Formula  Space group  System  Functional  Remark  Result  lab value
monoclinic Sn$_{2}$OFBr  C2/m  -  HSE06  -  computed max. energy gap near E$_{F}$ 2.448 eV; computed energy gap between occupied and unoccupied states 2.448 eV  -
MgSnO2  Aem2  -  HSE06+D3(BJ)  -  computed max. energy gap near E$_{F}$ 2.243 eV; computed energy gap between occupied and unoccupied states 2.243 eV  -
rhombohedral SrLa$_{2}$ZrO$_{6}$  R3  $\mathrm{N_{O}}$ (next to 1 Zr), 4.17% N  HSE06  -  computed max. energy gap near E$_{F}$ 2.666 eV; computed energy gap between occupied and unoccupied states 2.245 eV; net spin magnetization integrated over the cell 1 μB; largest local spin magnetic moment μ$_{spin}$ 0.726 μB  -
3R beta-CuCNS  R3m  -  TASK  -  computed max. energy gap near E$_{F}$ 2.791 eV; computed energy gap between occupied and unoccupied states 2.791 eV  band gap = 3.6 eV (beta, hexagonal (rhombohedral), powder, UV-visible absorption)
orthorhombic MgP$_{2}$  Cmce  $\mathrm{Te_{P}}$ (4-fold site), 1 in 24  r2SCAN  -  computed max. energy gap near E$_{F}$ 0.730 eV; computed energy gap between occupied and unoccupied states 0.000 eV  -
rhombohedral ordered SnS$_{0.75}$SeTe$_{0.25}$  R3m  neutral $\mathrm{Te_{Sn}}$ (next to 3 S and 3 Se), 24-atom cell  PBEsol0+SOC  -  computed max. energy gap near E$_{F}$ 1.091 eV; computed energy gap between occupied and unoccupied states 1.091 eV  -
hexagonal LaHCl$_{2}$  P6$_{3}$/mmc  neutral $\mathrm{V_{La}}$, 32-atom cell  optB88-vdW  doubtful  computed max. energy gap near E$_{F}$ 1.755 eV  -
triclinic Ge$_{7}$S$_{3}$Se$_{2}$Te$_{2}$  P1  -  vdW-DF3-opt2  -  computed max. energy gap near E$_{F}$ 0.412 eV; computed energy gap between occupied and unoccupied states 0.412 eV  -
rhombohedral ordered Cd$_{0.5}$Zn$_{0.5}$Te  R3m  -  PBEsol+D3(BJ)  -  computed max. energy gap near E$_{F}$ 0.855 eV; computed energy gap between occupied and unoccupied states 0.855 eV  -
monoclinic Pb$_{7}$S$_{2}$Se$_{5}$  C2/m  $\mathrm{P_{S}}$, 1 in 6  HSE06  -  computed max. energy gap near E$_{F}$ 0.700 eV; computed energy gap between occupied and unoccupied states 0.000 eV  -
Mg3MnO4  Cmmm  -  HSE06  -  computed max. energy gap near E$_{F}$ 3.875 eV; computed energy gap between occupied and unoccupied states 3.875 eV; largest local spin magnetic moment μ$_{spin}$ 4.536 μB  -
β-indium monoselenide  P6$_{3}$/mmc  $\mathrm{Cu_{In}}$, 1 in 16  r2SCAN+D3(BJ)  doubtful  computed max. energy gap near E$_{F}$ 0.463 eV  InSe (P63/mmc): band gap = 1.34 eV (as the energy of the lowest free exciton, at 17 K, by optical absorption, on a single crystal)